DFT (r2SCAN) run on Y6Fe9Co4Sb [I4/mcm] (remark: the magnetic order is undecided) finished: net magnetic moment μ = 0.00 Bohr magnetons per atom
hybrid DFT (HSE06) run on Li2SrAs2 [No. 139] finished: calculated VBM–CBM gap = 0.21 eV
QSGW run on tetragonal BiOI [No. 129] finished: QSGW direct band gap = 3.26 eV [experiment: smallest direct gap 1.94 eV (298 K, optical absorption)]
optB86b-vdW run on KSbSe2 [No. 15] finished: net magnetic moment μ = 0.00 Bohr magnetons per atom
DFT (r2SCAN) run on ScAu2 [I4/mmm] finished: volume = 18.3 Å3/atom
r²SCAN+U run on Fe3Cr7O16 [No. 6] finished: calculated VBM–CBM gap = 0.00 eV
r²SCAN+rVV10 run on NaPbO(OH) [No. 129] finished: crystal density = 6.29 g/cc, energy of cohesion = 3.81 eV atom⁻¹
DFT (r2SCAN) run on CuHgReO4 [No. 216] finished: net magnetic moment μ = 0.00 Bohr magnetons per atom
G0W0@r²SCAN run on La3NS3 [Pnma], gap: G0W0, wavelength: 589, thickness: 500 finished: calculated target G0W0 bandgap for the scissors-shifted spectrum = 2.36 eV
r²SCAN+rVV10 run on Ag2PbTe2 [No. 164] finished: calculated VBM–CBM gap = 0.94 eV
r²SCAN+U run on CrF2 [No. 61] finished: volume = 12.3 Å3/atom [experiment: CrF2 (P21/c): volume 12.96 Å³/atom (diffraction)]
r²SCAN+U run on Ac2MnReO6 [Fm-3m] finished: volume = 13.5 Å3/atom
DFT (r2SCAN) run on ZrCu4In [No. 216] finished: shear elastic modulus = 43 GPa, E-modulus = 116 GPa
r²SCAN+rVV10 run on PbPtCl6 [R-3] finished: bulk modulus K = 33 GPa
DFT (r2SCAN) run on NaBiO3 [No. 227] finished: crystal density = 6.01 g/cc, decomposition energy (negative if stable) = 70 meV/atom, energy of cohesion = 3.58 eV atom⁻¹ [experiment: NaBiO3 (R-3): density 6.5 g/cm³ (given as relative density)]
DFT-PBE run on ScAu2In [Fm-3m] finished: shear elastic modulus = 23 GPa, E-modulus = 64 GPa
DFT (r2SCAN) run on Sc2MnRh5B2 [No. 127] finished: ΔH_f = -0.86 eV atom⁻¹
DFT-PBE run on Ta5Os4Ir4Pt3 [P-42m] finished: volume = 15.5 Å3/atom
DFT (r2SCAN) run on La2MgBi4 [No. 115] finished: shear elastic modulus = 26 GPa, E-modulus = 65 GPa
DFT (r2SCAN) run on Y6Ni8Zn15 [No. 225] finished: calculated VBM–CBM gap = 0.00 eV
hybrid DFT (HSE06) run on K2MnSe2 [No. 72] finished: net magnetic moment μ = 0.00 Bohr magnetons per atom
r²SCAN+U run on FrFeF3 [No. 20] finished: maximum atomic magnetic moment μ_max = 3.44 Bohr magnetons, magnetization = 0.00 T, E(lowest non-FM order) − E(FM) = -11 meV per magnetic atom
DFT (r2SCAN) run on Sm7Cd6Si2 [Cmmm] finished: volume = 26.1 Å3/atom
hybrid DFT (HSE06) run on KY5Ag4O10 [No. 194] finished: calculated VBM–CBM gap = 3.93 eV